DFT results

Fe4CoPd [Pm] by PET-OMat-S (machine-learned potential) -> arithmetic mean of the Voigt and Reuss shear moduli 42.97 GPa, VRH Young's modulus 118.9 GPa
wurtzite ZnS by PBEsol -> arithmetic mean of the Voigt and Reuss shear moduli 34.01 GPa, VRH Young's modulus 89.22 GPa, single-crystal elastic constant C11 126.7 GPa, single-crystal elastic constant C12 60.12 GPa, single-crystal elastic constant C13 46.73 GPa [measured: shear modulus 33.3 GPa (single crystal), Young's modulus 87.3 GPa (single crystal), C11 131.2 GPa, C12 60 GPa (wurtzite (2H), single crystal, 298 K), C13 46 GPa (single crystal, ultrasonic)]
NaCl-type ScP by PET-OMat-S (machine-learned potential) -> arithmetic mean of the Voigt and Reuss shear moduli 59.36 GPa, VRH Young's modulus 146.3 GPa, single-crystal elastic constant C11 207.3 GPa, single-crystal elastic constant C12 33.14 GPa, single-crystal elastic constant C44 45.73 GPa
ScNbFe4 [P-6m2] by PET-OMat-S (machine-learned potential) -> arithmetic mean of the Voigt and Reuss shear moduli 61.78 GPa, VRH Young's modulus 157.7 GPa, single-crystal elastic constant C11 201.7 GPa, single-crystal elastic constant C12 67.74 GPa, single-crystal elastic constant C13 72.77 GPa, single-crystal elastic constant C33 229.5 GPa
InAlSe3 [R32] by SevenNet-l3i5 (machine-learned potential) -> arithmetic mean of the Voigt and Reuss shear moduli 18.13 GPa, VRH Young's modulus 49.75 GPa, single-crystal elastic constant C11 98.81 GPa, single-crystal elastic constant C12 60.04 GPa, single-crystal elastic constant C13 42.81 GPa, single-crystal elastic constant C33 96.14 GPa
wurtzite InSb, relaxed from Cmc2_1 by PET-MAD-S 1.6 (machine-learned potential) -> arithmetic mean of the Voigt and Reuss shear moduli 20.38 GPa, VRH Young's modulus 52.92 GPa, single-crystal elastic constant C11 73.36 GPa, single-crystal elastic constant C12 32.33 GPa, single-crystal elastic constant C13 23.88 GPa, single-crystal elastic constant C33 86.35 GPa [measured: InSb (zincblende, F-43m): shear modulus 24.2 GPa (isotropic polycrystal average), Young's modulus 61.9 GPa (isotropic polycrystal average)]
ordered BaTi0.5Zr0.5O3 [P4/mmm], lattice fixed to that of Ba2HfZrO6 by PBEsol+U -> arithmetic mean of the Voigt and Reuss shear moduli 88.78 GPa, VRH Young's modulus 215.8 GPa, single-crystal elastic constant C11 245.0 GPa, single-crystal elastic constant C12 70.68 GPa, single-crystal elastic constant C13 69.44 GPa
TaMo2N3 [P-6m2] by PET-OMat-S (machine-learned potential) -> arithmetic mean of the Voigt and Reuss shear moduli 163.4 GPa, VRH Young's modulus 424.2 GPa, single-crystal elastic constant C11 577.9 GPa, single-crystal elastic constant C12 210.4 GPa, single-crystal elastic constant C13 234.7 GPa, single-crystal elastic constant C33 648.4 GPa
ScPt3 [Pm-3m], on the lattice of GdPt3 by MACE-MPA-0 (machine-learned potential) -> arithmetic mean of the Voigt and Reuss shear moduli 58.48 GPa, VRH Young's modulus 151.3 GPa, single-crystal elastic constant C11 184.2 GPa, single-crystal elastic constant C12 90.67 GPa, single-crystal elastic constant C44 67.90 GPa, isotropic Poisson ratio (VRH) 0.293
Nb3CN2 [P-3m1] by PET-MAD-S 1.6 (machine-learned potential) -> arithmetic mean of the Voigt and Reuss shear moduli 85.76 GPa, VRH Young's modulus 230.2 GPa, single-crystal elastic constant C11 355.1 GPa, single-crystal elastic constant C12 161.4 GPa, single-crystal elastic constant C13 210.7 GPa, single-crystal elastic constant C33 313.1 GPa
AgSn2 [Fm-3m] by PBEsol -> arithmetic mean of the Voigt and Reuss shear moduli 3.78 GPa, VRH Young's modulus 11.13 GPa, single-crystal elastic constant C11 85.56 GPa, single-crystal elastic constant C12 57.04 GPa, single-crystal elastic constant C44 0.84 GPa, isotropic Poisson ratio (VRH) 0.472
rock-salt ZnTe [Fm-3m] by MACE-MPA-0 (machine-learned potential) -> arithmetic mean of the Voigt and Reuss shear moduli 22.20 GPa, VRH Young's modulus 57.58 GPa, single-crystal elastic constant C11 80.14 GPa, single-crystal elastic constant C12 30.82 GPa, single-crystal elastic constant C44 20.69 GPa, isotropic Poisson ratio (VRH) 0.297 [measured: ZnTe (F-43m): shear modulus 23.5 GPa, Young's modulus 61.3 GPa (bulk sample, nanoindentation), Poisson's ratio 0.31]
HfMoCN [R3m] by PET-OMat-S (machine-learned potential) -> arithmetic mean of the Voigt and Reuss shear moduli 150.1 GPa, VRH Young's modulus 380.1 GPa, single-crystal elastic constant C11 484.1 GPa, single-crystal elastic constant C12 188.2 GPa, single-crystal elastic constant C13 170.6 GPa, single-crystal elastic constant C33 421.0 GPa
Mn6SnBi [P-6m2] by PET-OMat-S (machine-learned potential) -> arithmetic mean of the Voigt and Reuss shear moduli 79.58 GPa, VRH Young's modulus 200.0 GPa, single-crystal elastic constant C11 204.8 GPa, single-crystal elastic constant C12 55.49 GPa, single-crystal elastic constant C13 97.84 GPa, single-crystal elastic constant C33 407.0 GPa
ZrO2 [P42/nmc] by r2SCAN -> arithmetic mean of the Voigt and Reuss shear moduli 71.01 GPa, VRH Young's modulus 189.4 GPa, single-crystal elastic constant C11 375.8 GPa, single-crystal elastic constant C12 228.5 GPa, single-crystal elastic constant C13 64.44 GPa [measured: Young's modulus 200 GPa (tetragonal (Y-TZP), ceramic, yttria-stabilised); ZrO2 (monoclinic, P21/c): shear modulus 96.5 GPa]
ZnO [R-3m], lattice fixed to that of NiO by PBEsol -> arithmetic mean of the Voigt and Reuss shear moduli 95.50 GPa, VRH Young's modulus 259.1 GPa, single-crystal elastic constant C11 422.1 GPa, single-crystal elastic constant C12 234.6 GPa, single-crystal elastic constant C13 246.8 GPa, single-crystal elastic constant C33 408.1 GPa [measured: unstrained ZnO (P63mc): Young's modulus 129 GPa (approximate, value used for microwire); unstrained ZnO (zincite, P63mc): shear modulus 46.3 GPa (single crystal, 298 K, constant electric field)]
ordered AlP0.25As0.75 [Pmm2] by GFN1-xTB (tight binding) -> arithmetic mean of the Voigt and Reuss shear moduli 30.50 GPa, VRH Young's modulus 79.71 GPa, isotropic Poisson ratio (VRH) 0.307, estimated Vickers hardness (empirical correlation) 4.606 GPa, longitudinal acoustic velocity (polycrystalline average) 5.586 km/s, shear sound speed (polycrystalline) 2.950 km/s
GaAlBP3 [C2221] by MACE-MPA-0 (machine-learned potential) -> arithmetic mean of the Voigt and Reuss shear moduli 44.29 GPa, VRH Young's modulus 113.8 GPa, isotropic Poisson ratio (VRH) 0.285, estimated Vickers hardness (empirical correlation) 6.688 GPa, longitudinal acoustic velocity (polycrystalline average) 6.806 km/s, shear sound speed (polycrystalline) 3.731 km/s
L12 FeNi3 [Pm-3m] by EAM (force field) -> arithmetic mean of the Voigt and Reuss shear moduli 69.89 GPa, VRH Young's modulus 182.9 GPa, single-crystal elastic constant C11 202.1 GPa, single-crystal elastic constant C12 137.8 GPa, single-crystal elastic constant C44 116.8 GPa, isotropic Poisson ratio (VRH) 0.308 [measured: C11 246 GPa (298 K), C12 148 GPa (298 K), C44 123 GPa (rectangular parallelepiped resonance)]
AgZnAs [F-43m] by SevenNet-l3i5 (machine-learned potential) -> arithmetic mean of the Voigt and Reuss shear moduli 6.00 GPa, VRH Young's modulus 17.47 GPa, single-crystal elastic constant C11 73.19 GPa, single-crystal elastic constant C12 64.26 GPa, single-crystal elastic constant C44 7.31 GPa, isotropic Poisson ratio (VRH) 0.457
LaScO3 [P21/m] by MACE-MPA-0 (machine-learned potential) -> arithmetic mean of the Voigt and Reuss shear moduli 43.82 GPa, VRH Young's modulus 114.1 GPa, isotropic Poisson ratio (VRH) 0.302, longitudinal acoustic velocity (polycrystalline average) 5.710 km/s, shear sound speed (polycrystalline) 3.043 km/s, Debye temperature derived from elastic moduli 399.4 K
MnCo3 [P4/mmm] by MEAM (force field) -> arithmetic mean of the Voigt and Reuss shear moduli 71.21 GPa, VRH Young's modulus 189.3 GPa, highest Gamma-point phonon wavenumber of the calculated cell 241.9 cm^-1, isotropic Poisson ratio (VRH) 0.330, longitudinal acoustic velocity (polycrystalline average) 5.719 km/s, shear sound speed (polycrystalline) 2.884 km/s
PdNi3SiGe3 [Pm] by MACE-MPA-0 (machine-learned potential) -> arithmetic mean of the Voigt and Reuss shear moduli 54.13 GPa, VRH Young's modulus 142.7 GPa, isotropic Poisson ratio (VRH) 0.318, longitudinal acoustic velocity (polycrystalline average) 5.085 km/s, shear sound speed (polycrystalline) 2.626 km/s, Debye temperature derived from elastic moduli 363.4 K
MnCo7 [P4/mmm] by MEAM (force field) -> arithmetic mean of the Voigt and Reuss shear moduli 60.16 GPa, VRH Young's modulus 163.5 GPa, single-crystal elastic constant C11 216.6 GPa, single-crystal elastic constant C12 181.0 GPa, single-crystal elastic constant C13 181.3 GPa, single-crystal elastic constant C33 216.7 GPa
CdAl2S4 [Fd-3m], lattice fixed to that of ZnAl2S4 by PBEsol -> arithmetic mean of the Voigt and Reuss shear moduli 31.60 GPa, VRH Young's modulus 87.38 GPa, single-crystal elastic constant C11 142.7 GPa, single-crystal elastic constant C12 114.6 GPa, single-crystal elastic constant C44 53.91 GPa
CsCl-type AgZn by MACE-MPA-0 (machine-learned potential) -> arithmetic mean of the Voigt and Reuss shear moduli 19.88 GPa, VRH Young's modulus 55.43 GPa, single-crystal elastic constant C11 92.99 GPa, single-crystal elastic constant C12 84.50 GPa, single-crystal elastic constant C44 47.83 GPa, isotropic Poisson ratio (VRH) 0.394 [measured: C11 101.9 GPa (ultrasonic pulse-echo data of Matsuo 1980), C44 54.8 GPa (ultrasonic pulse-echo data of Matsuo 1980)]
CoCu4 [P-1] by EAM (force field) -> arithmetic mean of the Voigt and Reuss shear moduli 53.91 GPa, VRH Young's modulus 142.2 GPa, isotropic Poisson ratio (VRH) 0.319, longitudinal acoustic velocity (polycrystalline average) 4.775 km/s, shear sound speed (polycrystalline) 2.462 km/s, Debye temperature derived from elastic moduli 361.6 K
NaYF4 [R-3m], lattice fixed to that of NaInF4 by PET-MAD-S 1.6 (machine-learned potential) -> arithmetic mean of the Voigt and Reuss shear moduli 35.70 GPa, VRH Young's modulus 92.27 GPa, single-crystal elastic constant C11 177.2 GPa, single-crystal elastic constant C12 63.59 GPa, single-crystal elastic constant C13 59.03 GPa, single-crystal elastic constant C33 61.55 GPa
ordered Ga0.5Al0.5P0.5Sb0.5 [P3m1] by PBEsol -> arithmetic mean of the Voigt and Reuss shear moduli 33.03 GPa, VRH Young's modulus 84.18 GPa, single-crystal elastic constant C11 105.3 GPa, single-crystal elastic constant C12 42.02 GPa, single-crystal elastic constant C13 30.94 GPa, single-crystal elastic constant C33 143.1 GPa
Ga2InN3 [P-3m1] by PET-OMat-S (machine-learned potential) -> arithmetic mean of the Voigt and Reuss shear moduli 105.8 GPa, VRH Young's modulus 267.3 GPa, single-crystal elastic constant C11 352.1 GPa, single-crystal elastic constant C12 130.6 GPa, single-crystal elastic constant C13 79.99 GPa, single-crystal elastic constant C33 410.6 GPa
IrPdNi6Si8 [Pm] by MACE-MPA-0 (machine-learned potential) -> arithmetic mean of the Voigt and Reuss shear moduli 68.91 GPa, VRH Young's modulus 181.1 GPa, isotropic Poisson ratio (VRH) 0.314, longitudinal acoustic velocity (polycrystalline average) 5.973 km/s, shear sound speed (polycrystalline) 3.110 km/s, Debye temperature derived from elastic moduli 443.5 K
MgPb2SSe2 [P-3m1] by PET-OMat-S (machine-learned potential) -> arithmetic mean of the Voigt and Reuss shear moduli 25.98 GPa, VRH Young's modulus 66.71 GPa, single-crystal elastic constant C11 78.64 GPa, single-crystal elastic constant C12 31.00 GPa, single-crystal elastic constant C13 40.39 GPa, single-crystal elastic constant C33 83.39 GPa